LaCoIrGe2 [I-4m2, no. 119], neutral Ge_i, 25-atom host supercell by DFT-LDA -> density of states within about 0.4 eV of the Fermi energy 0.605 states/eV per atom
PtPd3Ga4 [R3, no. 146], In_Pd, sublattice concentration 1/12 by r²SCAN -> density of states within about 0.4 eV of the Fermi energy 0.190 states/eV per atom
Ag6Zn6Sn [C2/m, no. 12], Mg_Zn (site 1 of 2), sublattice concentration 1/12 by r²SCAN -> density of states within about 0.4 eV of the Fermi energy 0.249 states/eV per atom
HfZr2NbN4 [I-4m2, no. 119], neutral Hf_Nb, 32-atom host supercell by rMS-RPBEl -> density of states within about 0.4 eV of the Fermi energy 0.361 states/eV per atom
TaNb3W2C3 [P3m1, no. 156], neutral Nb_Ta, 36-atom host supercell by r²SCAN -> density of states within about 0.4 eV of the Fermi energy 0.366 states/eV per atom
D019 WCo3 [P63/mmc], Mg substituting for Co, 1 in 18 by HISS (remark: doubtful: the cells may be in different spin or electronic states, so their differences needn't come from the stated change) -> density of states within about 0.4 eV of the Fermi energy 0.378 states/eV per atom, near-EF spin polarization 28.24 %
Rb2LaOsO6 [Fm-3m, no. 225], Sc_La, sublattice concentration 1/4 by HSE -> density of states within about 0.4 eV of the Fermi energy 0.406 states/eV per atom
HfTiSb [P4/nmm, no. 129], neutral V_Ti, 24-atom host supercell by GGA-PBEsol -> density of states within about 0.4 eV of the Fermi energy 0.696 states/eV per atom
Si2C [Cm] by GFN1-xTB (tight binding) -> density of states within about 0.4 eV of the Fermi energy 0.169 states/eV per atom
Zr3TiNb3N8 [R-3m, no. 166] by GGA-PBEsol -> density of states within about 0.4 eV of the Fermi energy 0.361 states/eV per atom
La3Pt2NiZn3 [P-62m, no. 189], neutral V_Pt, 27-atom host supercell by HSE -> density of states within about 0.4 eV of the Fermi energy 0.577 states/eV per atom
Pd3Mg [Fmmm] by HSE -> density of states within about 0.4 eV of the Fermi energy 0.394 states/eV per atom
Ba2Ag4Ga3Al [C222], Cd substituting for Ag (site 1 of 3), 1 in 12 by rev-vdW-DF2 -> density of states within about 0.4 eV of the Fermi energy 0.572 states/eV per atom
TiZr2TaSe8 [C2/m], Br substituting for Se (site 1 of 4), 1 in 16 by r²SCAN -> density of states within about 0.4 eV of the Fermi energy 0.294 states/eV per atom
ordered Sn0.5Ge0.5 [Cm, no. 8], neutral V_Ge (next to 2 Ge and 2 Sn), 36-atom host supercell by HSE -> density of states within about 0.4 eV of the Fermi energy 0.192 states/eV per atom
Ba2RhIr3Sn4 [P-4m2, no. 115], neutral V_Ba, 30-atom host supercell by HSE -> density of states within about 0.4 eV of the Fermi energy 0.445 states/eV per atom
WMo4N5 [P-6m2], neutral Mo vacancy (site 1 of 2), 40-atom cell by optB88-vdW (remark: doubtful: the cells may differ in a second way, such as a distortion that only some of them made, so their differences needn't come from the stated change) -> density of states within about 0.4 eV of the Fermi energy 0.458 states/eV per atom
CaMgLa2 [P4/mmm, no. 123], Zr_Ca, sublattice concentration 1/8 by r²SCAN+SOC -> density of states within about 0.4 eV of the Fermi energy 1.185 states/eV per atom
Sc3PtAu2In3 [P31m, no. 157], Mg_In, sublattice concentration 1/9 by HSE -> density of states within about 0.4 eV of the Fermi energy 0.383 states/eV per atom
Hf4NO [P-1, no. 2], neutral B_i, 36-atom host supercell by HSE12 -> density of states within about 0.4 eV of the Fermi energy 0.292 states/eV per atom
CaFe2Al3 [Cmcm, no. 63], neutral V_Al (8-fold site), 24-atom host supercell by r²SCAN -> density of states within about 0.4 eV of the Fermi energy 0.596 states/eV per atom, near-EF spin polarization -30.23 %, total spin moment ms of the cell 14.29 μ_B, highest spin moment of any atom 2.171 μ_B
HfZrCGe [P-6m2, no. 187], neutral V_Hf, 32-atom host supercell by GGA-PBEsol -> density of states within about 0.4 eV of the Fermi energy 0.299 states/eV per atom
Hf3Zr5In2Bi2 [Imm2, no. 44] by vdW-DF3-opt1 -> density of states within about 0.4 eV of the Fermi energy 0.851 states/eV per atom
ScPd9Ag2 [P4/mmm, no. 123], neutral V_Ag, 24-atom host supercell by r²SCAN+SOC -> density of states within about 0.4 eV of the Fermi energy 0.840 states/eV per atom
SrPd2Ge2 [I4/mmm, no. 139], K_Sr, sublattice concentration 1/5 by AM05 -> density of states within about 0.4 eV of the Fermi energy 0.525 states/eV per atom
rocksalt ScN [Fm-3m, no. 225], Re_Sc, Re doping level: 6.25% by HSE -> density of states within about 0.4 eV of the Fermi energy 0.064 states/eV per atom, near-EF spin polarization -92.95 %, total spin moment ms of the cell 2 μ_B, highest spin moment of any atom 1.306 μ_B
Y5Rh2O12 [C2/m] by GGA-PBEsol -> density of states within about 0.4 eV of the Fermi energy 0.401 states/eV per atom, near-EF spin polarization -24.86 %, VRH shear modulus G 68.03 GPa, polycrystalline Young's modulus (Hill) 178.8 GPa, highest spin moment of any atom 0.678 μ_B, polycrystalline Poisson's ratio ν (Hill average) 0.315
A15 Nb3Pt by HSE12s -> density of states within about 0.4 eV of the Fermi energy 0.862 states/eV per atom
L12 FePd3 [Pm-3m] by optB86b-vdW -> density of states within about 0.4 eV of the Fermi energy 1.082 states/eV per atom, near-EF spin polarization -53.90 %, highest spin moment of any atom 3.181 μ_B [experiment: ordered moment 3 μB (for Fe, a preliminary value, reduced to 0 K, by neutron diffraction, on an ordered as-cast sample)]
SrPt3Ga2 [P6/mmm, no. 191], neutral V_Sr, 36-atom host supercell by r²SCAN -> density of states within about 0.4 eV of the Fermi energy 0.296 states/eV per atom
Ni2CuAl3 [P4/mmm], Au substituting for Cu, 1 in 4 by BLYP -> density of states within about 0.4 eV of the Fermi energy 0.292 states/eV per atom
La3Rh2InGa2 [Amm2, no. 38] by GGA-PBEsol -> density of states within about 0.4 eV of the Fermi energy 0.789 states/eV per atom, VRH shear modulus G 20.22 GPa, polycrystalline Young's modulus (Hill) 55.47 GPa, highest Γ-point phonon frequency of the simulation cell 183.7 cm^-1, mixing energy relative to La3Rh2In3 and La3Rh2Ga3 in the P-62m structure -10.02 meV/atom, polycrystalline Poisson's ratio ν (Hill average) 0.371